First-principles data

compound & space group & theory & B_0 [GPa] & lab value \\
\hline
triclinic Sb17S27 & P1 & r2SCAN & 13 & - \\
tetragonal Zn4NdLi2 & I4/mmm & r2SCAN+rVV10 & 59 & - \\
diopside (CaMgSi2O6) & C2/c & r2SCAN+rVV10 & 121 & bulk modulus = 117.2 GPa (single crystal, single-crystal X-ray P-V data to 10.16 GPa) \\
rhombohedral IrO3 & R-3c & PBEsol & 122 & - \\